First-principles data

rigid-ion Morse (force field) run on cubic SrTiO3 (Pm-3m) finished: volume = 12.1 Å³ per atom; vs experiment: volume 11.85 Å³/atom (diffraction)
PET-OMat-S (machine-learned potential) run on LiY3Pd2Hg2 (R-3m, #166) (remark: without LO-TO splitting) finished: highest zone-center phonon = 334 cm⁻¹
GW (G0W0 from PBE) run on Ba2ZrTiO6 (Fm-3m, #225), +3% uniaxial deformation along [001] finished: calculated smallest direct gap = 3.734 eV
DFT (PBEsol) run on Li2SiWO6 (P4/m) finished: formation energy = -2.27 eV per atom
SevenNet-l3i5 (machine-learned potential) run on Al7P3As4 (C2, #5), ε_biax = -2% in the (001) plane finished: volume = 21.7 Å³ per atom
DFT (r2SCAN) run on Hf2TiSnS8, two-dimensional (2D) nanosheet finished: electron affinity = 5.76 eV
rev-vdW-DF2 run on half-Heusler TiNiSn (F-43m), +2.25% biaxial strain in the (001) plane, other dimensions held finished: lowest optical phonon at the zone centre (negative if imaginary) = 195.1 cm⁻¹
DFT (PBEsol) run on CSi3 (P3m1, #156) finished: density of states within about 0.2 eV of the Fermi level = 0.242 states/eV per atom, mean Fermi velocity = 5.572 10⁵ m/s
MACE-MPA-0 (machine-learned potential) run on YPbPS (P4/mmm, #123), -4.5% biaxial strain parallel to (001), zero out-of-plane strain finished: energy relative to the unstrained cell = 66.59 meV/atom, mean in-plane stress, positive in tension = -10.72 GPa
DFT (PBEsol) run on CdHgPBr (Pmm2, #25), +0.5% uniaxial deformation along [010] finished: volume = 29.2 Å³ per atom
SevenNet-l3i5 (machine-learned potential) run on Zn2AsF (R3m, #160) finished: formation energy = -0.67 eV per atom
MACE-MPA-0 (machine-learned potential) run on Hg2SSe (P3m1), -1.2% biaxial strain in the (0001) plane (remark: without LO-TO splitting) finished: highest zone-center phonon = 224 cm⁻¹